compound & space group & system & method & remark & result & expt. \\
\hline
ordered GeS$_{0.5}$Se$_{0.5}$ & Pmc2$_1$ & freestanding sheet, 3-layer slab & DFT-LDA & doubtful & E$_{vac}$ − E$_{VBM}$ 4.98 eV & GeS0.5Se0.5 (alloy, Pnma): ionisation energy = 5.6 eV (XPS) \\
Ba$_2$LaCu$_2$TaO$_8$ & P4/mmm & neutral vacancy on the oxygen sublattice (VO) (next to 2 Ta), supercell size: 28 atoms & r2SCAN meta-GGA & - & average outward movement of the atoms coordinating the defect site 0.099 angstrom; largest displacement of a host atom 0.502 angstrom & - \\
ordered Zr$_{0.5}$Ti$_{0.5}$SSe & P$\bar{3}$m1 & - & DFT-LDA & doubtful & density of electronic states g(E) within roughly 0.4 eV on either side of the Fermi level 0.289 states/eV per atom & - \\
Ga6Se3TeS2 & - & sheet & r2SCAN meta-GGA & doubtful & electron affinity 3.47 eV & - \\
GaAlP2 & R3m & (11-20) surface, 11.6 Å film & MS2 & - & electron affinity 4.37 eV & - \\
NaNb$_2$O$_5$ & Cmmm & - & r2SCAN meta-GGA & - & density of electronic states g(E) within roughly 0.4 eV on either side of the Fermi level 0.185 states/eV per atom & - \\
CdZn5O6 & P3m1 & P substituting for O (site 4 of 6), 1 in 24 & GGA-PBE & - & unit-cell edge length a 3.348 angstrom; unit cell dimension c 16.58 angstrom; ⟨d$_{NN}$⟩ (dopant site, 4-fold coordination) 2.262 angstrom; relative change in volume per atom 2.375 % & - \\
VCo2Sn & Fm-3m & - & GGA-PBEsol & - & magnetic moment per atom 0.74 μ_B/atom & saturation moment per atom = 0.302 μB (L2_1 Heusler) \\
TiGaAl & I4$_1$md & neutral vacancy on the aluminum sublattice (VAl) (next to 2 Al, 4 Ga and 6 Ti), 24-atom simulation cell, with respect to the elemental phases & optB88-vdW & doubtful: it includes the strain energy of another functional's geometry & E$_{form}$ 1.62 eV & - \\
WGeSi & Cm & (010) surface, 4.6 Å film & MACE-MPA-0 (machine-learned potential) & - & specific surface energy 1.47 J m-2 & - \\
zinc-blende AlAs & F$\bar{4}$3m & (110) face, 4.0 Å slab & r2SCAN+D3(BJ) & - & E$_{vac}$ − E$_{VBM}$ 5.92 eV & AlAs (F-43m): ionisation energy = 6 eV \\
Cu2Sb & - & (100) film, about 8 Å thick, with Mn for the outermost Cu & GGA-PBE & - & work function Φ 4.21 eV & - \\